Calculated properties

crystal; space group; case; observed; method; remark; result
CoAgCu3; Imm2, No. 44; -1% axial strain in the [010] direction; -; EAM (force field); doubtful: it relaxed to a cell whose proportions differ from the given one's by over 8%; atomic volume 13 Å^3/atom
AlSb; Pa-3, No. 205; -; AlSb (F-43m): volume = 28.86 Å³/atom (diffraction); PET-MAD-S 1.6 (machine-learned potential); -; atomic volume 27 Å^3/atom
CuAu-ordered AlGaN2; -; -; -; DFT (LDA); -; atomic volume 11 Å^3/atom
Pd5CuSn6; P-3m1, No. 164; -; -; SevenNet-l3i5 (machine-learned potential); -; bulk modulus K 90 GPa